Simulation summary

Within r²SCAN, NaLaTi2O6 in P4/mmm (+2% biaxial strain in the (110) plane, other dimensions held) is found to have a calculated energy gap of 2.3 eV. RuSi in Pm-3m (on the lattice of CoSi) was studied in SCAN, where its calculated energy gap equals 0.0 eV. Experiment gives unstrained RuSi (P213) a band gap of 0.31 eV (activated resistivity). rhombohedral Li₃Fe₃TiO₈ in R3̄m was studied in r²SCAN, where its net magnetization equals 0.3 μ_B/atom. orthorhombic HfTiN in Cmmm (-3% biaxial strain in the (100) plane, other dimensions held) was studied in GGA-PBEsol, where its density of electronic states g(E) within roughly 0.2 eV on either side of the Fermi level equals 0.424 states/eV per atom, its E(ε) − E(0) equals 48.39 meV/atom and its mean in-plane stress σ_∥ (positive = tensile) equals -19.87 GPa. tetragonal KFeZr₂O₆ in P4/mmm was studied in GGA-PBEsol, where its E_f equals -2.2 eV per atom. Within r²SCAN, TiN is found to have a density of electronic states g(E) within roughly 0.2 eV on either side of the Fermi level of 0.411 states/eV per atom. Within GGA-PBE, wurtzite-derived MgGeN₂ (+2% uniaxial strain along [010]) is found to have a m_e* of 0.24 m_e. Within GGA-PBEsol, orthorhombic ZrTaSi₂ in Cmmm (remark: doubtful) is found to have a density of electronic states g(E) within roughly 0.2 eV on either side of the Fermi level of 0.474 states/eV per atom.